DFT-PBEsol gives Al2In2AsSb3 (Imm2, no. 44) (remark: doubtful: it includes the strain energy of another functional's geometry) a formation energy per atom of 0.02 eV per atom.

DFT-r2SCAN predicts that HfMn3Fe3SiGe5 (P2) has a total magnetic moment per atom of 0.98 μ_B/atom.

PET-OMat-S (machine-learned potential) predicts that ScGeSbTe4 (P2, no. 3) has a mean atomic volume of 31.5 Å3/atom.

SevenNet-0+D3(BJ) (machine-learned potential) gives NbTaSb2 (Imm2, no. 44) (remark: doubtful: it relaxed to a cell whose proportions differ from the given one's by over 8%; without LO-TO splitting) a highest optical phonon frequency at Γ of 220 1/cm.

r²SCAN+D3(BJ) gives Na2GeO3 (Cmc21) a hole eff. mass (directional harmonic avg.) of 3.396 m_0.

DFT-r2SCAN gives magnesium metasilicate (Cm, no. 8) (at 5 GPa) a computed direct gap Eg,dir of 2.655 eV. Measurements on MgSiO3 (enstatite, Pbca) at ambient pressure find a band gap of 8.8 eV (300 K, normal-incidence specular reflectance).

DFT-PBE predicts that CdHgSSe (P3m1) has a B0 of 47 GPa.

DFT-PBEsol gives CoIrRu (P3m1, no. 156) (+2% uniaxial strain along [11-20]) an a-axis lattice constant of 2.643 Å, a lattice parameter c of 6.306 Å, a crystal density of 15.13 g/cm3, an average nearest-neighbour interatomic distance of 2.555 Å, a shortest center-to-vertex distance in the Ru coordination polyhedron of 2.538 Å and a maximum distance from Ru to its first-shell neighbors of 2.695 Å.

PBE+D3(BJ) gives Sn2SSe3 (P3m1, no. 156) a mean atomic volume of 24.8 Å3/atom.

MACE-MPA-0+D3(BJ) (machine-learned potential) predicts that GeC (P63/mmc) (at 1.5 GPa) has a mean atomic volume of 14.8 Å3/atom.

DFT-PBE predicts that AgKGeF6 (F-43m, no. 216) (on the lattice of KAgSiF6) (remark: without LO-TO splitting) has a highest optical phonon frequency at Γ of 583 1/cm.

DFT-PBEsol predicts that HgNdMgNa (F-43m, no. 216) (remark: not the ground state) has a total magnetic moment per atom of 1.03 μ_B/atom.

MACE-MPA-0 (machine-learned potential) gives Ti2LiS4 (Fd-3m, no. 227) a mean atomic volume of 19.1 Å3/atom.

DFT (LDA) predicts that MnGeCl6 (R3) has a total magnetic moment per atom of 0.62 μ_B/atom.

SevenNet-l3i5+D3(BJ) (machine-learned potential) gives sodium manganese(III) oxide (P2/c, no. 13) (-0.8% biaxial strain in the (010) plane) a mean atomic volume of 10.9 Å3/atom. As measured, unstrained NaMnO2 (C2/m) has a volume of 10.70 Å³/atom (diffraction).

DFT-r2SCAN predicts that rock-salt AgCl (Fm-3m) (+3% shear strain between [001] and [110]) has a computed direct gap Eg,dir of 3.671 eV. As measured, unstrained AgCl (Fm-3m) has a smallest direct gap of 5.1 eV (roughly, at an unstated temperature, from the absorption edge).

DFT-PBE gives CaPbTi2O6 (Amm2) a static dielectric constant ε0 of 25.4. As measured, Ca0.50Pb0.50TiO3 (alloy) has a static permittivity of 525 (298 K, approximate, ~80 nm thick polycrystalline film).

PBE0 predicts that Ge2Bi2Te5 (R3m, no. 160) (+1.5% biaxial strain in the (0001) plane) (remark: doubtful: the step to a band edge, which was taken from another method's bands, may not hold here) has a computed direct gap Eg,dir of 0.783 eV.

DFT-r2SCAN predicts that MoTi (Cmmm, no. 65) (remark: without LO-TO splitting) has a highest optical phonon frequency at Γ of 236 1/cm.

GFN1-xTB (tight binding) gives Ge7C5 (R3, no. 146) a B0 of 121 GPa.

DFT-r2SCAN predicts that tungsten monophosphide (I41md, no. 109) (+3% uniaxial strain along [100]) has a density of electronic states g(E) within roughly 0.2 eV on either side of the Fermi level of 0.484 states/eV per atom and an average Fermi velocity of 5.181 10⁵ m/s.

rev-vdW-DF2 gives h-boron nitride (remark: doubtful) a hole eff. mass (directional harmonic avg.) of 0.985 m_0.

DFT-PBE gives Ti3ZrO8 (P-4m2, no. 115) (-1.2% biaxial strain in the (001) plane) an a-axis lattice constant of 3.815 Å, a lattice parameter c of 10.16 Å, a crystal density of 4.074 g/cm3, an average nearest-neighbour interatomic distance of 1.968 Å, a shortest center-to-vertex distance in the Zr coordination polyhedron of 2.015 Å and a maximum distance from Zr to its first-shell neighbors of 2.230 Å.

DFT-PBEsol gives IrCaBaO4 (I4mm, no. 107) a density of electronic states g(E) within roughly 0.2 eV on either side of the Fermi level of 0.558 states/eV per atom.